As measured, the (111) surface of Au (Fm-3m) has a work function of 5.31 eV ((111) face). GGA-PBEsol gives the (111) gold surface (slab thickness = 11.8 Å) a workfunction of 5.32 eV.
GGA-PBE predicts that the (110) Al₂NiRu surface (#123) (slab thickness = 6.3 Å) has a workfunction of 4.78 eV.